Task: estimate the PET-OMat-S (machine-learned potential) result for WTiC (P3m1) (remark: without LO-TO splitting).
Answer: highest phonon wavenumber at q = 0 (without LO–TO splitting) 672 cm^-1

Task: estimate the DFT (LDA) result for PtGe (P63/mmc) (remark: without LO-TO splitting).
Answer: highest phonon wavenumber at q = 0 (without LO–TO splitting) 212 cm^-1

Q: What does PET-OMAD-S (machine-learned potential) give for CdZn2SSe2 (I-4m2) (remark: without LO-TO splitting)?
A: The highest phonon wavenumber at q = 0 (without LO–TO splitting) is 283 cm^-1.

Q: What does PET-OMat-S (machine-learned potential) give for AlInScN3 (P3m1) (remark: without LO-TO splitting)?
A: The highest phonon wavenumber at q = 0 (without LO–TO splitting) is 643 cm^-1.

Q: What does DFT-PBEsol give for NaCl-type scandium monoarsenide (remark: without LO-TO splitting)?
A: The highest phonon wavenumber at q = 0 (without LO–TO splitting) is 248 cm^-1.

Task: estimate the DFT-r2SCAN result for CaK2F4 (I4/mmm) (remark: without LO-TO splitting).
Answer: highest phonon wavenumber at q = 0 (without LO–TO splitting) 483 cm^-1

Q: What does DFT-PBEsol give for wurtzite boron nitride (at p = 16 GPa) (remark: without LO-TO splitting)?
A: The highest phonon wavenumber at q = 0 (without LO–TO splitting) is 1146 cm^-1.
Measurements on BN (hexagonal, P63/mmc) at ambient pressure find a highest zone-centre phonon of 1370 cm⁻¹ (Lorentz oscillator parameters from literature infrared data).

Task: estimate the SevenNet-0 (machine-learned potential) result for NaPCO (R3m) (remark: without LO-TO splitting).
Answer: highest phonon wavenumber at q = 0 (without LO–TO splitting) 1851 cm^-1